We ran rigid-ion Morse (force field) on SrTiO3 (Amm2, no. 38) (remark: doubtful) and found that its volume is 12 Å³/atom. Experiment gives SrTiO3 (Pm-3m) a volume of 11.91 Å³/atom (diffraction).

We ran DFT (PBEsol) on MnFeCo (I4mm) (-2% uniaxial strain along [110]) (remark: doubtful) and found that its volume is 10 Å³/atom.

We ran PET-OMAD-S (machine-learned potential) on ordered MgS0.5Se0.5 (P3m1, no. 156) and found that its volume is 24 Å³/atom.

We ran DFT (PBE) on half-Heusler LiZnAs and found that its shear modulus (Hill average) is 40.22 GPa, its Young's modulus (Hill average) is 96.92 GPa, its elastic constant C11 is 101.4 GPa, its elastic constant C12 is 31.40 GPa and its elastic constant C44 is 44.14 GPa.

When InAl4Sb5 (R3m) (at 3 GPa) is calculated with PBE0, the computed smallest direct gap is 2.299 eV.

We ran DFT (PBE) on TiMo2Co2Si3 (Cmcm, no. 63) (under 4 GPa pressure) and found that its longest distance from Mo to its first shell of neighbours is 3.142 Å and its change in volume is -1.802 %.

When CoMnCSe (Pmn21, no. 31) is calculated with DFT (PBEsol), the density is 7.088 g/cm³, the mean distance to the nearest neighbour is 2.010 Å, the lattice constant a is 2.872 Å, the lattice constant b is 6.655 Å, the lattice constant c is 5.023 Å and the mean distance from the Se site to its 7 nearest neighbours is 2.566 Å.

When Cr2Nb4C3 (P-3m1, no. 164) (fixed Ta2Nb4C3 cell) is calculated with DFT (PBE), the spin polarisation near the Fermi level is 5.44 % and the largest spin moment on one atom is 0.150 μB.